formula; space group; system; theory; remark; result; experimental value
NiPtSi2; Pmc21, orthorhombic; -; r²SCAN; -; "shear modulus 93 GPa; Young's modulus 239 GPa"; -
Y2AlGe3; Pnma, orthorhombic; -; r²SCAN; -; "spin polarisation of the current, negative for the minority spin 0.00 %; lowest plasma frequency of any direction 1.97 eV; highest plasma frequency of any direction 4.03 eV; resistivity times mean free path 28.7 10⁻¹⁶ Ω m²; resistivity times mean free path, along the best axis 15.7 10⁻¹⁶ Ω m²; resistivity times mean free path, along the worst axis 56.4 10⁻¹⁶ Ω m²"; -
La2NiTiO6; P21/c, monoclinic; -; PBEsol, Reuss's bound at 300 K; -; Reuss bulk modulus at 300 K by PBEsol 160.4 GPa; -
Mg3WN4; Pmn21, orthorhombic; -; time-dependent LDA; -; main peak of electron energy loss by TDDFT 18.6 eV; -
CuPt-ordered GaAlAs2; R3m, rhombohedral; -; r2SCAN+rVV10; -; "lattice thermal conductivity along a at 300 K by the Boltzmann equation in r2SCAN 46.19 W/(m K); lattice thermal conductivity along b at 300 K by the Boltzmann equation in r2SCAN 46.19 W/(m K); lattice thermal conductivity along c at 300 K by the Boltzmann equation in r2SCAN 39.65 W/(m K); free path beyond which half of the heat is carried at 300 K by the Boltzmann equation in r2SCAN 187.4 nm; mean lattice thermal conductivity with one isotope of each element at 300 K by the Boltzmann equation in r2SCAN 44.81 W/(m K); share of the heat-carrying phonons' scattering that is by four-phonon collisions in r2SCAN with dispersion forces at 300 K 10.3 %"; Al0.5Ga0.5As (alloy, F-43m): thermal conductivity = 11 W/(m K) (alloy)
K2NiF4-type dicalcium silicate; I4/mmm, tetragonal; -; DD-RSH-CAM; -; calculated excess of the least direct gap over the band gap by DD-RSH-CAM 0.80 eV; -
rhodium(III) bromide; Pnma, orthorhombic; -; r2SCAN+U+rVV10; -; volume 27 Å³ per atom; -
AlCrW2O8; P2/c, monoclinic; -; r2SCAN+U; -; "calculated least direct gap 1.46 eV; calculated band gap with spin-orbit coupling 1.41 eV"; -
Ba3Ru2O7; I4/mmm, tetragonal; -; r²SCAN; -; energy of formation -2.2 eV per atom; -
Ge2Se3; R-3m, rhombohedral; -; Boltzmann equation in r2SCAN+rVV10; -; "share of the lattice thermal conductivity that is tunnelling between modes at 300 K by the Boltzmann equation in r2SCAN 4.00 %; mean width of the phonons, as a share of their frequency, in r2SCAN with dispersion forces at 300 K 2.5 %"; -
YCo9Si4; I4/mcm; -; r²SCAN; -; "largest atomic moment 1.65 μB; magnetisation 0.69 T; size of the spin polarisation at Fermi level 58 %; lead of parallel spins over the best other order 21 meV per magnetic atom"; saturation moment per atom = 0.1143 μB (polycrystal, 2 K, magnetisation)
hexagonal Li2O2; P63/mmc; (10-10) surface; r²SCAN; -; ionization potential 3.6 eV; -
NaSn2As2(01-18) slab; R-3m, rhombohedral; -; r2SCAN+rVV10; -; work function 4.4 eV; -
Ba4P2O(001) slab; Cmce, orthorhombic; -; r2SCAN+rVV10; -; surface energy 0.6 J/m²; -
BaSrTa2O7; Immm; -; HSE; -; lattice thermal conductivity in its best direction at 300 K by the Boltzmann equation in HSE06 5.65 W/(m K); -
La2Pd5Ga3; P-4m2, tetragonal; -; r²SCAN; -; "width of the hyperbolic range of photon energy 0.00 eV; chroma C* 6; lightness L* 75; redness a* 6; yellowness b* 0.0; least plasma energy over polarisations 2.83 eV"; -
Hf2NbIn; P4/mmm, tetragonal; -; r²SCAN; -; "shear modulus 49 GPa; Young's modulus 129 GPa"; -
CaGe4O9; P321, trigonal; -; r²SCAN; -; energy of formation -2.0 eV per atom; -
Li4La3Sb4(012) slab; Immm, orthorhombic; -; r2SCAN+rVV10; -; surface energy 0.9 J/m²; -
Mg2CdZn2Se5(30-1) slab; C2, monoclinic; -; r²SCAN; -; surface energy 0.5 J/m²; -
In6Sn(10-10) slab; R-3, rhombohedral; -; r²SCAN; perhaps lowered by a distortion; surface energy 0.3 J/m²; -
NiIrO4; Cmmm, orthorhombic; -; r2SCAN+U; -; volume 10 Å³ per atom; -
ilmenite-type CuVO3; R-3, rhombohedral; -; r2SCANh; -; net moment 0.0 μB per atom; -
Y5Ge3; P63/mcm, hexagonal; -; r2SCAN with the coupling to phonons; -; Sommerfeld coefficient γ in r2SCAN, with any correction for spin-orbit coupling 12.35 mJ/(mol K²); -